First-principles data

- layered NbLiO2: r²SCAN+D4 volume per atom 9 Å^3/atom; vs experiment: volume 9.66 Å³/atom (diffraction)
- orthorhombic MoCrLiO4 (C2221): r²SCAN+U volume per atom 11 Å^3/atom
- rhombohedral CrSiSe3 (R-3): r²SCAN+rVV10 volume per atom 22 Å^3/atom
- CsCoFeO4 (I-4): r²SCAN+rVV10 volume per atom 19 Å^3/atom
- triclinic NbHfI5 (P-1): r²SCAN+D4 volume per atom 34 Å^3/atom
- tetragonal GaSrBO4 (I-4): DFT (r2SCAN) volume per atom 12 Å^3/atom; vs experiment: GaSrBO4 (Pccn): volume 14.18 Å³/atom (diffraction)
- triclinic W3CuTeI5 (P-1): r²SCAN+rVV10 volume per atom 29 Å^3/atom
- tetragonal WNa4O5 (P4/n): DFT-PBE volume per atom 13 Å^3/atom
- Co2Si5O12 (P222): r²SCAN+U volume per atom 14 Å^3/atom
- trigonal CsNO2 (P3121): r²SCAN+rVV10 volume per atom 20 Å^3/atom
- tetragonal Ni2ZnO4 (I41/amd): DFT (r2SCAN) volume per atom 10 Å^3/atom
- cubic WLi2O4 (Fd-3m): r²SCANh volume per atom 11 Å^3/atom; vs experiment: WLi2O4 (C2/c): volume 10.36 Å³/atom (diffraction)
- hexagonal BeBaGe (P63/mmc): DFT (r2SCAN) volume per atom 25 Å^3/atom
- cubic BiLaBa2O6 (Fm-3m): r²SCANh volume per atom 17 Å^3/atom
- defect pyrochlore NbTlO3: DFT (r2SCAN) volume per atom 15 Å^3/atom
- CsNa2BP2 (Cm): r²SCAN+rVV10 volume per atom 28 Å^3/atom
- tetragonal Co4Fe4C (I4/mmm): DFT (r2SCAN) volume per atom 11 Å^3/atom
- CrTiF7 (Imma): r²SCAN+U volume per atom 14 Å^3/atom
- V2FeBeP2 (Pccm): r²SCAN+rVV10 volume per atom 11 Å^3/atom
- tetragonal MnLa2TlS5 (I4/mcm): DFT (r2SCAN) volume per atom 25 Å^3/atom
- orthorhombic Li12C2O5 (Pmmm): DFT (r2SCAN) volume per atom 9 Å^3/atom
- monoclinic RuCoCa2O5 (Cc): r²SCAN+U volume per atom 13 Å^3/atom
- orthorhombic VScBa2O6 (Cmc21): r²SCAN+rVV10 volume per atom 17 Å^3/atom
- tetragonal Zn3As2 (P42/nmc): hybrid DFT (HSE06) volume per atom 21 Å^3/atom; vs experiment: Zn3As2 (Pn-3m): volume 19.61 Å³/atom (diffraction)